DFT results

At the PBE0 level, hexagonal MnPtGa (P63/mmc) shows a net moment of 1.5 μB per atom. As measured, it has a saturation moment per atom of 1.05 μB (Ni2In type, powder, magnetometry). According to rVV10, wurtzite GaN (P63mc) has an isotropic shear modulus of 103 GPa, an isotropic Young's modulus of 256 GPa, an isotropic Poisson's ratio of 0.243, an elastic constant C11 of 317 GPa, an elastic constant C12 of 108 GPa and an elastic constant C13 of 73.5 GPa. Experimentally, GaN (P63mc) has a shear modulus of 120 GPa (isotropic average), a Young's modulus of 294 GPa, a Poisson's ratio of 0.23 (wurtzite), a C11 of 390 GPa (298 K), a C12 of 145 GPa (wurtzite, single crystal, bulk) and a C13 of 106 GPa (wurtzite, single crystal, bulk). At the r2SCAN+D3 level, praseodymium hexaboride (PrB6) (#221) shows an energy of formation of -0.6 eV per atom. According to PBE0, VRu2Si (#225) has a theoretical least direct gap of 1.70 eV. At the HSE06+D3 level, LaRu4Sb12 (Im-3) shows a lattice constant a of 9.133 Å. In experiments on LaRu4Sb12 (Im-3), a = 9.27 Å (X-ray diffraction). According to BEEF-vdW, lutetium nickel borocarbide (LuNi2B2C) (#139) has a bulk modulus of 182 GPa. At the r2SCANh level, cubic SrF2 (Fm-3m) shows a volume of 16 Å³ per atom. As measured, it has a volume of 15.54 Å³/atom (diffraction). According to revPBE+D3, lanthanum copper oxyselenide (LaCuOSe) (#129) has an energy of formation of -2.0 eV per atom.